PBEsol predicts that MoMgO4 (P4/nbm, tetragonal) has a theoretical smallest direct gap of 2.006 eV. In the lab, MoMgO4 (C2/m) shows a band gap of 4.97 eV (single crystal, optical absorption edge).
HSE06+D3 predicts that beta-PbO (Pbcm) (+1.6% uniaxial strain along [001]) has a theoretical smallest direct gap of 3.437 eV, an energy relative to the unstrained cell of 1.168 meV/atom and a uniaxial stress, positive in tension of 1.281 GPa. Experimentally, unstrained PbO (P4/nmm) has a smallest direct gap of 2.84 eV (300 K, optical absorption).
ωB97X gives AuAgCs2Cl5F (Fmm2, orthorhombic) a theoretical smallest direct gap of 6.627 eV.
HSE06 gives CaSr2Cl6 (C2/m, monoclinic) a theoretical smallest direct gap of 6.035 eV and a median energy of the optical transitions of 10.76 eV.
HSE06 gives Ag6Ge2O7 (P2_1, monoclinic) (under uniaxial strain of +2% in the [001] direction, other dimensions fixed) a theoretical smallest direct gap of 1.433 eV, an energy relative to the unstrained cell of 1.193 meV/atom and a uniaxial stress, positive in tension of 1.268 GPa.
SCAN predicts that B2NP (Pmn2_1, orthorhombic) has a theoretical smallest direct gap of 1.030 eV.
mTASK predicts that vacancy-ordered double perovskite PtCs2Br6 (Fm-3m, cubic) has a theoretical smallest direct gap of 2.296 eV. When PtCs2Br6 (Fm-3m) is measured, the optical gap is 1.88 eV (powder).
HSE06@PBE predicts that SnMg2GeO4 (Cm, monoclinic) has a theoretical smallest direct gap of 3.335 eV.
evGW@r2SCAN gives VCsCl6 (R-3m, rhombohedral) a theoretical smallest direct gap of 4.340 eV.
PBEsol predicts that MgCdS2 (Cmc2_1, orthorhombic) has a theoretical smallest direct gap of 1.214 eV.
GW (G0W0@r2SCAN) predicts that Al4Ga3P6As (R3m, rhombohedral) (under biaxial strain of +3.6% in the (0001) plane) has a theoretical smallest direct gap of 2.095 eV.
rVV10 gives C20H28Se4 (P-1, triclinic) a theoretical smallest direct gap of 0.873 eV.
evGW0@r2SCAN predicts that ZnCu2SiS2Se2 (Fmm2, orthorhombic) (at 8 GPa) has a theoretical smallest direct gap of 2.184 eV.
PBEsol+D3(BJ) predicts that CO2 (Pnma) has a theoretical smallest direct gap of 6.579 eV.
HSE06@PBE predicts that a sheet of GeBiSbS4 has a theoretical smallest direct gap of 1.181 eV.
r2SCAN gives CaBa3Ge2O8 (P-3m1, trigonal) a theoretical smallest direct gap of 5.019 eV.
HSE06+D3 predicts that C5H8NO3PTe (P21/c) has a theoretical smallest direct gap of 2.703 eV.
HISS predicts that C3H6N2S (P21/c) (remark: doubtful: the cells may differ in a second way, such as a distortion that only some of them made, so their differences needn't come from the stated change) has a theoretical smallest direct gap of 5.502 eV.
HISS+SOC predicts that ReVMo2S8 (Imm2, orthorhombic) has a theoretical smallest direct gap of 1.373 eV.
HSE06 predicts that Cu3N (Pm-3m) (+1.6% biaxial strain in the (110) plane, other dimensions held) has a theoretical smallest direct gap of 1.732 eV. Experiment gives Cu3N (Pm-3m) a smallest direct gap of 1.9 eV (direct Tauc gap, N-rich film sputtered in N2+Ar at 5.0 Pa, surface oxidised, transmission).
GW (G0W0@PBE) gives TiPbBa2O6 (Fm-3m, cubic) (under biaxial strain of +3% in the (001) plane) a theoretical smallest direct gap of 2.191 eV.
DD-r2SCANH gives pyrochlore Bi2Sn2O7 (Fd-3m) (+2% biaxial strain in the (110) plane) a theoretical smallest direct gap of 4.532 eV.
HSE06+D3(BJ) gives HfZr2S6 (P-31m) (on the lattice of HfTi2S6) a theoretical smallest direct gap of 2.086 eV.
HSE06 gives chalcopyrite SnZnAs2 (under biaxial strain of -0.75% in the (001) plane) a theoretical smallest direct gap of 0.715 eV, an energy relative to the unstrained cell of 0.927 meV/atom and a mean in-plane stress, positive in tension of -0.743 GPa. When unstrained SnZnAs2 (I-42d) is measured, the band gap is 0.75 eV.